{"compound": "ScInAl4N6", "space_group": "Cm", "method": "rev-vdW-DF2", "formation energy [eV/atom]": -1.39}
{"compound": "NiO", "space_group": "R-3m", "system": "+5.4% shear strain between [11-20] and [1-100]", "method": "rigid-ion Morse (force field)", "highest zone-centre vibration of the computed cell [cm⁻¹]": 725.0, "energy relative to the unstrained cell [meV/atom]": 9.728, "shear stress [GPa]": 6.279}
{"compound": "monoclinic Cu3Ni2", "space_group": "C2/m", "system": "uniaxial ε_[100] = -3%, ε⊥ = 0", "method": "r2SCAN meta-GGA", "energy relative to the unstrained cell [meV/atom]": 11.24, "uniaxial stress, positive in tension [GPa]": -11.27}
{"compound": "hexagonal GeO2", "space_group": "P6422", "method": "r2SCAN meta-GGA", "volume [Å³/atom]": 16.4, "experimental value": "GeO2 (P42/mnm): volume = 9.23 Å³/atom (diffraction)"}
{"compound": "VCl3", "system": "two-dimensional crystal", "method": "DFT (PBE)", "mean distance to the nearest neighbour [Å]": 2.383, "height between the outermost atoms [Å]": 2.721, "lattice constant a [Å]": 6.218, "mean distance from the V site to its 6 nearest neighbours [Å]": 2.383}
{"compound": "Bi2SeTe2", "system": "sheet", "method": "HSE06 hybrid DFT", "theoretical band gap [eV]": 1.56}
{"compound": "monoclinic Ni2Co2Fe3", "space_group": "Cm", "system": "(010) biaxial strain, ε∥ = +4.5%, ε⊥ = 0", "method": "EAM (force field)", "energy relative to the unstrained cell [meV/atom]": 48.41, "mean in-plane stress, positive in tension [GPa]": 13.83}
{"compound": "monoclinic OsSbS", "space_group": "P21/c", "system": "+3% axial strain in the [100] direction", "method": "DFT (PBEsol)", "lattice constant a [Å]": 6.398, "lattice constant b [Å]": 6.094, "lattice constant c [Å]": 6.227, "density [g/cm³]": 10.21, "mean distance to the nearest neighbour [Å]": 2.443, "shortest distance from Os to its first shell of neighbours [Å]": 2.348, "experimental value": "unstrained OsSbS (arsenopyrite type, P21/c): density = 10.35 g/cm³ (298 K, X-ray density)"}
{"compound": "monoclinic CuNiRh2", "space_group": "Cm", "system": "+1.5% axial strain in the [100] direction", "method": "DFT-LDA", "lattice constant a [Å]": 9.538, "lattice constant b [Å]": 2.614, "lattice constant c [Å]": 4.385, "density [g/cm³]": 11.29, "mean distance to the nearest neighbour [Å]": 2.535, "shortest distance from Cu to its first shell of neighbours [Å]": 2.545}
{"compound": "orthorhombic Fe2Sr3O5", "space_group": "Immm", "method": "optB86b-vdW", "theoretical band gap [eV]": 0.00}
{"compound": "PbSi2C3", "space_group": "Imm2", "system": "+2.4% uniaxial strain along [010]", "method": "PBEsol+D3(BJ)", "remark": "doubtful", "hole mass (harmonic mean over directions) [m_e]": 0.904}
{"compound": "Rb2CaCoF6", "space_group": "P4/mmm", "method": "PBE+U", "largest spin moment on one atom [μB]": 2.780}
{"compound": "AgInTe2", "space_group": "P-4m2", "method": "DFT (PBE)", "remark": "without LO-TO splitting", "highest zone-center phonon frequency [cm-1]": 164, "experimental value": "AgInTe2 (I-42d): highest zone-centre phonon = 168 cm⁻¹ (far-infrared reflectivity)"}
{"compound": "trigonal ordered Si1.5Sn0.5C", "space_group": "P3m1", "system": "at p = 4 GPa", "method": "rev-vdW-DF2", "volume [Å³/atom]": 14.3}
{"compound": "tetragonal ordered In0.8Ga0.2Sb", "space_group": "I-4m2", "method": "DFT (PBE)", "bulk modulus [GPa]": 38}
{"compound": "cubic LiRb2SbI6", "space_group": "Fm-3m", "method": "DFT-LDA", "mean electron effective mass [m_e]": 0.32}
{"compound": "In2PAs", "space_group": "Pm", "system": "+1% biaxial strain in the (001) plane", "method": "DFT (PBE)", "volume [Å³/atom]": 28.2}
{"compound": "WPI", "space_group": "P-6m2", "method": "rev-vdW-DF2", "formation energy [eV/atom]": 0.22}
{"compound": "WMo3S8", "space_group": "P-6m2", "system": "-2.4% biaxial strain in the (0001) plane", "method": "GFN1-xTB (tight binding)", "remark": "doubtful: it relaxed to a cell whose proportions differ from the given one's by over 8%", "lowest optical phonon at the zone centre (negative if imaginary) [cm⁻¹]": 15.14}
{"compound": "trigonal AlCuTe2", "space_group": "P3m1", "system": "(0001) biaxial strain, ε = +1%", "method": "DFT-LDA", "volume [Å³/atom]": 26.5}
{"compound": "orthorhombic ordered Sn0.125Si0.875", "space_group": "Amm2", "method": "HSE06@PBE", "remark": "doubtful: the step to a band edge, which was taken from another method's bands, may not hold here", "theoretical band gap [eV]": 0.71}
{"compound": "monoclinic Sn5In2", "space_group": "C2/m", "system": "uniaxial ε_[100] = +2%, ε⊥ = 0", "method": "DFT (PBE)", "mean distance to the nearest neighbour [Å]": 3.271, "shortest distance from In to its first shell of neighbours [Å]": 3.287, "longest distance from In to its first shell of neighbours [Å]": 3.957}
{"compound": "tetragonal In2AlP2As", "space_group": "I-4m2", "method": "PET-OMAD-S (machine-learned potential)", "elastic constant C44 [GPa]": 39.92}
{"compound": "trigonal ordered Hg0.5Cd0.5S", "space_group": "P3m1", "method": "Stillinger-Weber (force field)", "shear modulus (Hill average) [GPa]": 32.37, "Young's modulus (Hill average) [GPa]": 83.23, "elastic constant C11 [GPa]": 110.1, "elastic constant C12 [GPa]": 43.64, "elastic constant C13 [GPa]": 39.90, "elastic constant C33 [GPa]": 115.4}
{"compound": "cubic CsSb", "space_group": "F-43m", "method": "r2SCAN meta-GGA", "density [g/cm³]": 2.521, "mean distance to the nearest neighbour [Å]": 3.791, "lattice constant a [Å]": 8.755, "shortest distance from Cs to another atom [Å]": 3.791, "experimental value": "CsSb (P212121): density = 4.58 g/cm³ (X-ray)"}
{"compound": "MgS", "space_group": "P63mc", "system": "at 1.5 GPa", "method": "WC", "theoretical smallest direct gap [eV]": 3.421}
{"compound": "PtCoB2", "space_group": "I-4m2", "system": "+1% biaxial strain in the (001) plane", "method": "RPBE", "density of states within about 0.2 eV of the Fermi level [states/eV per atom]": 0.282, "energy relative to the unstrained cell [meV/atom]": 1.461, "mean in-plane stress, positive in tension [GPa]": 2.826}
{"compound": "monoclinic PtIrMn3Mo3", "space_group": "Pm", "system": "(001) biaxial strain, ε = +3%", "method": "DFT-LDA", "volume [Å³/atom]": 13.6}
{"compound": "brookite TiO2", "space_group": "Pbca", "system": "(001) biaxial strain, ε = -1.5%", "method": "DFT (PBE)", "energy relative to the unstrained cell [meV/atom]": 5.010, "mean in-plane stress, positive in tension [GPa]": -4.643}
{"compound": "monoclinic ordered HfGe0.5Si0.5O4", "space_group": "C2/m", "method": "PET-MAD-S 1.6 (machine-learned potential)", "volume [Å³/atom]": 10.5}
{"compound": "SnSe2", "system": "sheet, +2.4% biaxial strain in its plane", "method": "revPBE", "ionization energy [eV]": 6.20}
{"compound": "monoclinic Sn2VS2Se4", "space_group": "C2/m", "method": "PBE+D3(BJ)", "density of states within about 0.2 eV of the Fermi level [states/eV per atom]": 0.574, "spin polarisation near the Fermi level [%]": 57.81, "largest spin moment on one atom [μB]": 1.158}